{"formula": "Ni₄AgPdSn₈", "sg": "C2/m", "case": "biaxial ε∥ = -3%, (001) plane", "xc": "DFT (r2SCAN)", "remark": "doubtful", "energy relative to the unstrained structure [meV/atom]": 20.00}
{"formula": "InGa₇Se₅S₃", "sg": "P3m1", "case": "biaxial ε∥ = -4.5%, (0001) plane", "xc": "PET-MAD-S 1.6+D3(BJ) (machine-learned potential)", "cell volume per atom [A^3/atom]": 22.2}
{"formula": "Sn2PbCdSe4", "sg": "Cmmm", "xc": "DFT-PBEsol", "Voigt–Reuss–Hill shear modulus [GPa]": 24.40, "E_Hill [GPa]": 64.29, "Poisson's ratio νH in the Hill approximation": 0.317, "vL (polycrystal) [km/s]": 3.594, "polycrystalline transverse sound velocity [km/s]": 1.859, "Debye temperature from elastic constants [K]": 210.1}
{"formula": "bismuth trioxide", "sg": "R3m", "xc": "vdW-DF2", "remark": "doubtful: it relaxed to a cell whose proportions differ from the given one's by over 8%", "cell volume per atom [A^3/atom]": 21.7, "observed": "Bi2O3 (P-421c): volume 16.91 Å³/atom (diffraction)"}
{"formula": "YScGa₂N₄", "sg": "I-4m2", "xc": "DFT-PBEsol", "absorption edge at α = 10 μm⁻¹ [eV]": 2.653, "reflectance at 589 nm [%]": 31.82, "n(589 nm)": 3.586, "optical constant k at λ = 589 nm": 0.080, "n(193 nm)": 2.169, "optical constant k at λ = 193 nm": 2.229}
{"formula": "Ca2Ag7AuP4", "sg": "Pm", "xc": "DFT (r2SCAN)", "a [Å]": 7.883, "cell parameter along the b axis [Å]": 4.160, "unit-cell parameter c [Å]": 7.979, "ρ_calc [g/cc]": 7.337, "mean nearest-neighbour (NN) spacing [Å]": 2.604, "conventional unit-cell parameter β [deg]": 90.36}
{"formula": "MgHg3Se4", "sg": "Pc", "xc": "HSE12s", "theoretical bandgap [eV]": 0.71}
{"formula": "Pd₃Cu₃Au₂", "sg": "Cmmm", "case": "biaxial ε∥ = +2%, (001) plane", "xc": "WC", "density of states within about 0.2 eV of the Fermi energy [states/eV per atom]": 0.460, "energy relative to the unstrained structure [meV/atom]": 4.296, "mean biaxial stress (tension positive) [GPa]": 2.046}